{"formula": "Zr10AlSi6Sn", "sg": "P-31m", "xc": "SevenNet-l3i5 (machine-learned potential)", "formation energy [eV atom⁻¹]": -0.68}
{"formula": "tetragonal NiCu3Al4", "sg": "P4/mmm, tetragonal", "xc": "vdW-DF-C09", "remark": "doubtful: it includes the strain energy of another functional's geometry", "formation energy [eV atom⁻¹]": -0.31}
{"formula": "In4Te3", "sg": "R-3m", "xc": "GGA-PBEsol", "formation energy [eV atom⁻¹]": -0.25, "experimental value": "In4Te3 (Pnnm): formation enthalpy = -235.5 kJ/mol (powder, 298.15 K, bomb calorimetry of the reaction with Te to InTe)"}
{"formula": "orthorhombic germanium difluoride", "sg": "P212121, orthorhombic", "xc": "LDA", "remark": "doubtful: it includes the strain energy of another functional's geometry", "formation energy [eV atom⁻¹]": -2.22, "experimental value": "formation enthalpy = -157.3 kcal/mol, or -2.274 eV/atom (single crystal, 298 K, fluorine bomb calorimetry)"}
{"formula": "rhombohedral PtNiSi4", "sg": "R-3m, rhombohedral", "xc": "GGA-PBE", "remark": "doubtful: it includes the strain energy of another functional's geometry", "formation energy [eV atom⁻¹]": -0.36}
{"formula": "tetragonal Cs3NbO8", "sg": "I-42m, tetragonal", "xc": "SevenNet-l3i5 (machine-learned potential)", "formation energy [eV atom⁻¹]": -1.35}
{"formula": "Au2HgSiTe4", "sg": "I-42m", "xc": "PBE+D3", "formation energy [eV atom⁻¹]": 0.00}
{"formula": "cubic AuCu2In", "sg": "F-43m, cubic", "xc": "r²SCAN+rVV10", "remark": "doubtful: it includes the strain energy of another functional's geometry", "formation energy [eV atom⁻¹]": -0.02}
{"formula": "Ta3VO10", "sg": "Pm", "xc": "WC", "formation energy [eV atom⁻¹]": -2.84}
{"formula": "Al4B4P5As3", "sg": "P3m1", "xc": "MACE-MPA-0 (machine-learned potential)", "formation energy [eV atom⁻¹]": -0.15}
{"formula": "hexagonal Cs3IBr2", "sg": "P-6m2, hexagonal", "xc": "LDA", "formation energy [eV atom⁻¹]": -2.11}
{"formula": "tetragonal Sr2WTeO8", "sg": "I-4, tetragonal", "xc": "LAK", "formation energy [eV atom⁻¹]": -2.52}
{"formula": "monoclinic CoPt2NiAl4", "sg": "Pm, monoclinic", "xc": "LDA", "remark": "doubtful: it includes the strain energy of another functional's geometry", "formation energy [eV atom⁻¹]": -0.78}
{"formula": "orthorhombic PtPd3Ge2Si2", "sg": "Amm2, orthorhombic", "xc": "r²SCAN+rVV10", "remark": "doubtful: it includes the strain energy of another functional's geometry", "formation energy [eV atom⁻¹]": -0.42}
{"formula": "tetragonal Ba2PbHfO6", "sg": "P4/mmm, tetragonal", "xc": "GGA-PBEsol", "remark": "doubtful: it includes the strain energy of another functional's geometry", "formation energy [eV atom⁻¹]": -2.57}
{"formula": "orthorhombic Sn3GeSi2", "sg": "Imm2, orthorhombic", "xc": "RPBE", "formation energy [eV atom⁻¹]": 0.13}